{"formula": "LaEuO3", "sg": "P3m1", "xc": "DFT (PBE)", "remark": "doubtful: so small a gap may close between the k-points", "calculated band gap [eV]": 0.0}
{"formula": "GaAlPAs", "sg": "Pmm2", "case": "-2.4% uniaxial strain along [010], other dimensions held", "xc": "DFT (PBEsol)", "mean distance to the nearest neighbour [Å]": 2.372, "shortest distance from P to its first shell of neighbours [Å]": 2.354, "longest distance from P to its first shell of neighbours [Å]": 2.367}
{"formula": "trigonal Fe6 Ge2 Si3 Sn1", "sg": "P3m1", "case": "uniaxially strained by +3.6% along [0001]", "xc": "SevenNet-0 (machine-learned potential)", "volume [Å³/atom]": 14}
{"formula": "monoclinic ordered Ga1.5Al0.5O3", "sg": "Cm", "case": "4 GPa", "xc": "DFT (PBE)", "longest distance from Al to its first shell of neighbours [Å]": 1.810, "change in volume [%]": -2.355}
{"formula": "rhombohedral B1 Be2 F2 K1 O3", "sg": "R32", "case": "10 GPa", "xc": "HSE06@PBE", "calculated band gap [eV]": 10.2, "experiment": "B1 Be2 F2 K1 O3 (R32) at ambient pressure: optical gap 8.43 eV (UV absorption edge)"}
{"formula": "tetragonal Br1 Cl1 F2 Pb2", "sg": "P4mm", "xc": "DFT (PBE)", "mean electron effective mass [m_e]": 0.46}
{"formula": "orthorhombic Br1 Gd3 O8 Si2", "sg": "Ima2", "xc": "PBE+U", "net magnetic moment [μB/atom]": 1.5}
{"formula": "trigonal ordered Ga0.625Sc0.375N", "sg": "P3m1", "xc": "PET-OMat-S (machine-learned potential)", "formation energy [eV/atom]": -0.9}
{"formula": "orthorhombic Co1 O5 Sr1 Y2", "sg": "Immm", "case": "+1.2% isotropic strain within the (001) plane", "xc": "DFT (PBEsol)", "volume [Å³/atom]": 13}
{"formula": "cubic Ba1 O6 Pb1 Ti2", "sg": "Fm-3m", "xc": "hybrid DFT (HSE06)", "calculated band gap [eV]": 3.1}
{"formula": "rhombohedral Ge1 Sb2 Se1 Te3", "sg": "R3m", "xc": "rev-vdW-DF2", "formation energy [eV/atom]": -0.1}
{"formula": "tetragonal Ca1 Si2 Tl2", "sg": "P4mm", "case": "-0.5% isotropic strain within the (110) plane", "xc": "revPBE+D3(BJ)", "volume [Å³/atom]": 28}
{"formula": "cubic CdS", "sg": "F-43m", "case": "8 GPa", "xc": "DFT (PBEsol)", "volume [Å³/atom]": 22, "experiment": "CdS (F-43m) at ambient pressure: volume 24.81 Å³/atom (diffraction)"}
{"formula": "trigonal GeSb4Te7", "case": "ε_biax = -2.4% in the (0001) plane, all other strains zero", "xc": "HSE06@PBE", "remark": "doubtful: the step to a band edge, which was taken from another method's bands, may not hold here", "calculated smallest direct gap [eV]": 0.265}
{"formula": "tetragonal Cd1 Cl1 Ni1 P1", "sg": "I-4m2", "xc": "MACE-MPA-0 (machine-learned potential)", "lowest optical phonon at the zone centre (negative if imaginary) [cm⁻¹]": -147.8}
{"formula": "Ga6PN5", "sg": "P31m", "case": "+1.5% biaxial strain in the (0001) plane", "xc": "DFT (PBEsol)", "remark": "doubtful", "mean electronic relative permittivity": 7.238}